DFT results

TiHfPb₂O₆ [Pmm2], under uniaxial strain of +2% in the [010] direction, other dimensions fixed / PBEsol (remark: doubtful) / hole eff. mass (directional harmonic avg.): 0.534 m_0
TaYLi₄O₆ [C2], [100] axis strained uniaxially by +0.8% / PBEsol / calculated minimum direct band gap: 3.962 eV
Mo₃WTe₈ [P6̄m2] / rSCAN / electron effective mass m*: 0.49 m_0
hexagonal Y₂O₃ [P3̄m1] / PW91 / atomic volume: 13.8 Å³/atom; vs experimental value: Y2O3 (Ia-3): volume = 14.91 Å³/atom (diffraction)